Within DFT-PBE, RbW2O6 (space group Fd-3m) is found to have a DOS within ~0.4 eV of E_F of 0.507 states/eV per atom.
The (100) surface of Ag2CuSn (space group Pmn21) (4.6 Å film) was studied in DFT-r2SCAN, where its surface energy σ equals 0.8 J/m2.
Within PBEsol+D3, an atomically thin sheet of In2PBr (space group Pmn21) (1 layer) is found to have an electron affinity of 5.1 eV.
TaTiC2 (space group P2/m) was studied in DFT-PBE, where its DOS within ~0.4 eV of E_F equals 0.292 states/eV per atom.
Within DFT-PBE, the (10-10) facet of VSc2N3 (space group P-3m1) (10.7 Å film) is found to have a surface energy σ of 2.3 J/m2.
BiSbSe2Te (space group R-3m) was studied in SevenNet-0+D3(BJ) (machine-learned potential), where its lowest Γ-point phonon frequency excluding acoustic modes (imaginary reported as negative) equals 17.21 cm^-1.
FeB-type TiSi (space group Pnma) was studied in DFT-PBE (remark: doubtful: it includes the strain energy of another functional's geometry), where its enthalpy of formation equals -0.8 eV/atom. Experimentally, it has a formation enthalpy of -145 kJ/mol, or -0.752 eV/atom (direct reaction calorimetry).
A slab cut parallel to the (111) plane of FeNi3 (about 10 Å thick, with Pt for the outermost Ni) was studied in DFT-PBEsol, where its magnetic moment per atom equals 1.1 μB per atom.
Within MACE-MPA-0 (machine-learned potential), the (010) facet of RuMnP2 (space group Pmc21) (12.2 Å film) is found to have a surface energy σ of 2.4 J/m2.
A vanadium-on-Cr substitution in MnCrSb2 (space group Pnnm) (25% V) was studied in BLYP (remark: doubtful: the average over energy may be far from the value at the Fermi level itself, and can even change the other way), where its spin polarization near the Fermi level equals -3.00 %.
Within DFT-r2SCAN, Mg substituting for Al in wurtzite AlN (space group P63mc) (1 in 18) is found to have a substitution energy E_sub of 3.7 eV.
ordered Ta0.5Nb0.5O2 (space group Pmmm) was studied in rSCAN, where its DOS within ~0.4 eV of E_F equals 0.378 states/eV per atom.
The point defect Mo_Hf in Ta2HfC3 (space group I4/mmm) (1 in 5) was studied in WC, where its DOS within ~0.4 eV of E_F equals 0.306 states/eV per atom.
GaYO3 (space group R-3c) was studied in DFT-r2SCAN, where its effective mass of electrons equals 0.51 m0.
The (10-11) facet of IrRu (space group R-3m) (7.0 Å film) was studied in DFT-PBE, where its surface energy σ equals 2.7 J/m2.
SnSi7C4Ge4 (space group P3m1) was studied in DFT (LDA), where its DOS within ~0.4 eV of E_F equals 0.127 states/eV per atom.
Within SevenNet-0 (machine-learned potential), the point defect Zn_Al (site 4 of 5) in ordered W0.5Mo0.5Al5 (space group P312) (1 in 30) is found to have a substitution energy E_sub of 0.5 eV.
Within SevenNet-0 (machine-learned potential), TaLuO4 (space group Pc) is found to have a bulk modulus of 130 GPa.
The (110) surface of HfPtSi (space group F-43m) (6.5 Å film) was studied in DFT-PBE, where its average nearest-neighbor distance ⟨d_NN⟩ equals 2.546 Å, its height difference between the highest and lowest nuclei in the film equals 4.441 Å and its minimum distance between any two atoms equals 2.464 Å.
Within rev-vdW-DF2, GeSb2SeTe3 (space group R3m) is found to have an enthalpy of formation of -0.2 eV/atom.
Within DFT-r2SCAN, the point defect Al_Si in ordered Ge0.5Si0.5O2 (space group Cmmm) (1 in 8) is found to have a substitution energy E_sub of 0.9 eV.
The neutral point defect V_O (3-fold site) in a sheet of MgH4ZnO4 (20-atom cell, from the pure elements) was studied in DFT-PBE, where its E_f equals 3.7 eV.
Within DFT-PBEsol, the neutral point defect V_Se (next to 3 Ti) in ordered Hf0.5Ti0.5Se2 (space group P-3m1) (24-atom cell) is found to have a DOS within ~0.4 eV of E_F of 0.475 states/eV per atom.
Within DFT-r2SCAN, rock-salt LiCl is found to have a calculated largest spacing between adjacent energy levels near the Fermi level of 7.177 eV and a calculated occupied-unoccupied gap of 7.177 eV. As measured, it has a band gap of 9.4 eV.